Computed values

At the DFT-LDA level, BaCaPdO4 (P2/m) shows a volume of 16 Å³/atom.
According to DFT (PBEsol), CaZn3W4O16 (P2) has a volume of 11 Å³/atom.
According to PET-OMat-S (machine-learned potential), Zr3Hf3Ge2Si (P-62m) has a volume of 20 Å³/atom.
According to PET-OMat-S (machine-learned potential), pyrite-type SnO2 (Pa-3) has a volume of 12 Å³/atom. As measured, SnO2 (P42/mnm) has a volume of 11.92 Å³/atom (diffraction).
At the DFT (PBEsol) level, YAl2S3 (P-3m1) shows a volume of 17 Å³/atom.
According to OFR2, TaNb2Au6 (R-3m) (at 6 GPa) has a volume of 16 Å³/atom.
At the DFT (PBEsol) level, Zr2N (I41/amd) shows a volume of 16 Å³/atom.
According to hybrid DFT (HSE06), ordered GeS0.5Te0.5 (Cm) has a volume of 25 Å³/atom.
At the optB86b-vdW level, WZrC2 (P-6) shows a volume of 12 Å³/atom.
At the HSE12 level, AgRu7 (P4/mmm) shows a volume of 14 Å³/atom.
At the MACE-MPA-0 (machine-learned potential) level, InGa3Al2Sb6 (Cm) shows a volume of 31 Å³/atom.
At the rVV10 level, BSeCl (Amm2) shows a volume of 24 Å³/atom.
At the DFT (r2SCAN) level, AuGeP2 (I-42d) shows a volume of 21 Å³/atom.
According to r2SCAN+D3(BJ), HfSnS4 (P-3m1) (+0.5% biaxial strain in the (0001) plane) has a volume of 23 Å³/atom.
According to DFT (PBEsol), In6P3NSb2 (P3m1) has a volume of 26 Å³/atom.
According to vdW-DF3-opt1, ZrSi4C5 (I-4) has a volume of 11 Å³/atom.
At the GFN1-xTB (tight binding) level, α-Ga2O3 (R-3c) (+3% uniaxial strain along [1-100]) shows a volume of 11 Å³/atom. When unstrained Ga2O3 (C2/m) is measured, the volume is 10.44 Å³/atom (273 K, diffraction).
At the OFR2 level, Sr2PdZn (R3m) shows a volume of 32 Å³/atom.
At the DFT (r2SCAN) level, TiCr2 (Fd-3m) (+3% biaxial strain in the (001) plane) shows a volume of 14 Å³/atom. In experiments on unstrained TiCr2 (P63/mmc), the volume is 14.05 Å³/atom (diffraction).
At the MACE-MPA-0 (machine-learned potential) level, Pt2Au3 (R-3m) (+1% biaxial strain in the (0001) plane) shows a volume of 17 Å³/atom.
At the AM05 level, CuZn2AlS4 (I-42m) shows a volume of 19 Å³/atom.
At the GFN1-xTB (tight binding) level, ordered Ga0.25Al0.75As (P-43m) (-1.5% biaxial strain in the (001) plane) shows a volume of 22 Å³/atom.
At the DFT (r2SCAN) level, Cd3Zn3Se2Te4 (Cm) shows a volume of 30 Å³/atom.
At the PET-OMAD-S (machine-learned potential) level, NaCl-type InTe shows a volume of 29 Å³/atom. Experimentally, it has a volume of 29.22 Å³/atom (diffraction).